Computed values

| Formula | Symmetry | Case | observed | Theory | Remark | Result |
|---|---|---|---|---|---|---|
| ZnAlSbTe | Pmn21 | light: 520, lifetime: 1, gap: HSE06, bands: semilocal, shift: 0.18 | - | HSE06, with r2SCAN's spin-orbit correction and a shift set by hand | with an input set by hand | calculated band gap in the cell 2.16 eV |
| Sc3AlC2 | P6_3/mmc, hexagonal | - | - | r2SCAN | - | formation energy -0.5 eV per atom |
| SiAs4Te8 | F-43m | - | - | the RPA on formation and cohesion (on r2SCAN's orbitals) | - | cohesive energy by the RPA 2.55 eV per atom; formation energy by the RPA 0.02 eV per atom |
| In3O4 | Fd-3m, cubic | - | - | the RPA on formation and cohesion (on r2SCAN's orbitals) | - | cohesive energy by the RPA 4.10 eV per atom |
| HoNiAl | P-62m | (10-10) surface, no spin | - | r2SCAN | - | surface energy 1.6 J/m² |
| BaPd2InSn | P4/nmm, tetragonal | (201) surface plane | - | r2SCAN | - | surface energy 0.8 J/m² |
| Ti5Pb3 | Cmcm | - | - | r2SCAN | - | formation energy -0.1 eV per atom |
| Y2Al3Si2 | C2/m | - | volume = 19.11 Å³/atom (293 K, diffraction) | the RPA on the volume (on r2SCAN's orbitals) | - | volume by the RPA 19.16 Å³ per atom |
| LiMoN2 | R3m, rhombohedral | - | - | r2SCAN+DMFT at 600 K | - | magnetic ions' share of the states at the poorer edge of the gap by DMFT, taken as 0 if there is no gap or a wide band sets it 0.00 % |
| NaSr4B3N6 | Im-3m, cubic | - | - | diffusion Monte Carlo on cohesion (with LDA's fixed nodes) | - | cohesive energy by diffusion Monte Carlo 5.18 eV per atom |
| strontium trisulfide | Aea2, orthorhombic | - | - | HSE06 | - | calculated band gap 2.1 eV |
| Fe5Ge2 | R-3m | (11-20) surface | - | r2SCAN+rVV10 | - | work function 4.7 eV |
| Ca3Pd7B2 | R-3m, rhombohedral | - | - | r2SCAN | - | formation energy -0.7 eV per atom |
| Rb2GeS3 | C2/m, monoclinic | - | - | derived from r2SCAN and from the RPA on formation and cohesion (on r2SCAN's orbitals) | - | excess of the RPA's formation energy over the functional's -0.022 eV per atom |
| Bi2Ge2Se5 | P-3m1, trigonal | (0001) surface plane | - | r2SCAN+rVV10 | - | surface energy 0.1 J/m² |
| tungsten hemiboride | I4/mcm, tetragonal | (112) surface plane | - | r2SCAN | - | work function 4.2 eV |